anisotropic Eliashberg theory in r2SCAN run on Nb2CS MAX phase finished: superconducting temperature by anisotropic Eliashberg theory in r2SCAN, with any correction for spin-orbit coupling = 11.7 K
HSE run on Sr3Ga3Ge2TaO14 (space group P321, no. 150) finished: static dielectric constant = 14
r²SCAN run on AlB2-type YB2 (space group P6/mmm) finished: least plasma energy over polarisations = 4.80 eV, ratio of the second-greatest to the greatest of the three principal plasma energies = 1, share of sunlight that a flat surface absorbs = 54 %, transmittance of daylight through a film 10 nm thick = 48 %, plasmonic quality −ε1/ε2 at 250 nm = 0.00, reflectance at 250 nm = 35 %
r2SCAN+rVV10 run on lithium borocarbide (space group P6_3/mmc, no. 194) finished: lattice thermal conductivity in its best direction at 300 K by the Boltzmann equation in r2SCAN = 133.19 W/(m K)
r²SCAN run on Ti4BN2 (space group Cmcm) finished: density = 4.94 g/cm³, energy above competing phases = 51 meV/atom, cohesive energy = 6.34 eV/atom, states at Fermi level = 0.36 per eV per atom
r²SCAN run on CaRhBi2 (space group P4/nmm, no. 129) finished: shear modulus = 25 GPa, Young's modulus = 64 GPa
r2SCAN+rVV10 run on Sr8P5I (space group I-4), (110) surface finished: surface energy = 0.7 J/m²
Boltzmann equation in the hybrid HSE06 run on Ag2CuCoO4 (space group P2/m) finished: share of the lattice thermal conductivity that is tunnelling between modes at 300 K by the Boltzmann equation in HSE06 = 0.39 %, mean width of the phonons, as a share of their frequency, at 300 K by the Boltzmann equation in HSE06 = 0.56 %
HSE run on magnesium niobate (space group Pbcn, no. 60) finished: calculated band gap = 5.3 eV [experiment: optical gap 4.2 eV (single crystal, 15 K, optical absorption edge)]
HSE run on Zn2GeSiP4 (space group I-4, no. 82) finished: calculated band gap = 1.9 eV
r²SCAN run on BaMgCoN2 (space group C2/m, no. 12) finished: density = 4.73 g/cm³, energy above competing phases = 165 meV/atom, cohesive energy = 4.11 eV/atom
r2SCAN with independent particles and r2SCANh's gap, at 589 nm run on KHoO2 (space group R-3m, no. 166), gap: own, wavelength: 589, thickness: 500 (remark: 4f levels left out) finished: refractive index at 589 nm, if that lies below the direct gap = 1.84, birefringence at 589 nm, if that lies below the direct gap = 0.077
r2SCAN+rVV10 run on bixbyite-type promethium(III) oxide (remark: 4f moments left out) finished: net magnetic moment = 0.0 μB per atom
r2SCAN, quasi-harmonic to first order run on MnCo3B4 (space group Pm) finished: mean linear thermal expansion at 300 K by r2SCAN = 10.0 10⁻⁶/K, mean linear thermal expansion from 300 to 1000 K by r2SCAN = 11.7 10⁻⁶/K, mean Grüneisen parameter at 300 K by r2SCAN = 1.94, thermal pressure coefficient at 300 K by r2SCAN = 7.61 MPa/K
r²SCAN run on discandium carbide (space group P-3m1, no. 164) finished: shear modulus = 35 GPa, Young's modulus = 91 GPa
r²SCAN run on La3Co4Si4 (space group Immm, no. 71) finished: calculated band gap = 0.0 eV
r2SCAN+rVV10 run on ordered Hf0.2Ti0.8Te2 (space group C2/m, no. 12) finished: ratio of the second-greatest to the greatest of the three principal plasma energies = 0.99, share of sunlight that a flat surface absorbs = 56 %, transmittance of daylight through a film 10 nm thick = 47 %, plasmonic quality −ε1/ε2 at 633 nm = 0.00, reflectance at 633 nm = 35 %, contrast of the reflectance between polarisations at 633 nm = 6 points
Boltzmann equation in r2SCAN, with Ga's mass set to 27 run on ordered Ga0.2Al0.8Sb (space group I-4, no. 82), temperature: 300, mass of: Ga, mass: 27.0 finished: mean lattice thermal conductivity at 300 K by the Boltzmann equation in r2SCAN, with one element's mass changed = 50.95 W/(m K), lattice thermal conductivity in its best direction at 300 K by the Boltzmann equation in r2SCAN, with one element's mass changed = 51.38 W/(m K), lattice thermal conductivity in its worst direction at 300 K by the Boltzmann equation in r2SCAN, with one element's mass changed = 50.08 W/(m K), ratio of the best direction's lattice thermal conductivity to the worst's at 300 K by the Boltzmann equation in r2SCAN, with one element's mass changed = 1.03, mean lattice thermal conductivity with one isotope of each element at 300 K by the Boltzmann equation in r2SCAN, with one element's mass changed = 52.98 W/(m K), mean width of the phonons, as a share of their frequency, at 300 K by the Boltzmann equation in r2SCAN, with one element's mass changed = 0.19 %
a thermal average over PBEsol's bands (fitted to HSE06's, with spin-orbit coupling) run on BeGeP2 (space group I-42d, no. 122) finished: holes' conductivity mass on HSE06's bands = 0.428 mₑ
r2SCAN+U, with HSE06's ε∞ run on stoiberite (Cu5V2O10) finished: highest vibration at Γ, with the longitudinal shift = 1032 cm⁻¹, static birefringence = 1.055
Boltzmann equation in PET-OMat, on a structure that the potential relaxed and DFT didn't run on Y3MoO6 (space group Ia-3), temperature: 300 finished: mean width of the phonons, as a share of their frequency, at 300 K by the Boltzmann equation in a learned potential = 1.10 %, share of the lattice thermal conductivity that is tunnelling between modes at 300 K by the Boltzmann equation in a learned potential = 5.00 %, share of the heat-carrying phonons' scattering that is by four-phonon collisions at 300 K by the Boltzmann equation in a learned potential = 2.0 %, free path beyond which half of the heat is carried at 300 K by the Boltzmann equation in a learned potential = 146.4 nm
r2SCAN+rVV10 run on AgCdInSe3(51-2) surface (space group Cm, no. 8) finished: surface energy = 0.5 J/m²
r²SCAN run on α-molybdenum monoboride(112) surface finished: work function = 4.8 eV
Boltzmann equation in r2SCAN+rVV10 run on stannite Cu2HgGeTe4 finished: share of the lattice thermal conductivity that is tunnelling between modes at 300 K by the Boltzmann equation in r2SCAN = 3.03 %, mean width of the phonons, as a share of their frequency, at 300 K by the Boltzmann equation in r2SCAN = 2.12 %
r2SCAN+rVV10 run on Mg2CdO3(110) surface (space group I4/mmm, no. 139) finished: ionization potential = 4.6 eV
r²SCAN run on Ti2V3C4(31-2) surface (space group C2/m, no. 12) finished: work function = 4.1 eV
r²SCAN run on Cs3BS3 (space group P2_1/c, no. 14) finished: formation energy = -1.2 eV per atom
HSE run on ordered BeTe0.6Se0.4 (space group I-4m2, no. 119) finished: calculated least direct gap = 2.72 eV
r2SCAN+rVV10 run on t-tellurium finished: bulk modulus = 25 GPa [experiment: bulk modulus 23 GPa (measurement temperature between 1 and 300 K)]
r2SCAN+rVV10 run on Ca2GeSe2S2 (space group Ama2, no. 40) finished: volume = 24 Å³ per atom
r²SCAN run on PdAg2 (space group C2/m, no. 12) finished: resistivity at 300 K of a square wire 8 nm wide in r2SCAN, with any correction for spin-orbit coupling = 8.2 μΩ cm, Drude lifetime of the electrons at 300 K in r2SCAN, with any correction for spin-orbit coupling = 53.2 fs, phonon-limited resistivity at 77 K by Ziman's formula in r2SCAN, with any correction for spin-orbit coupling = 0.35 μΩ cm, plasma energy in r2SCAN, with any correction for spin-orbit coupling = 6.73 eV, rise of the phonon-limited resistivity with temperature at 300 K in r2SCAN, with any correction for spin-orbit coupling = 0.353 % per K, ratio of the highest to the lowest resistivity by direction = 1.11
HSE run on Zn4InGaO7 (space group P6_3/mmc, no. 194) finished: calculated band gap = 2.8 eV [experiment: Zn4InGaO7 (amorphous): optical gap 2.85 eV (298 K, nominal target composition, film Zn content differs, Tauc plot)]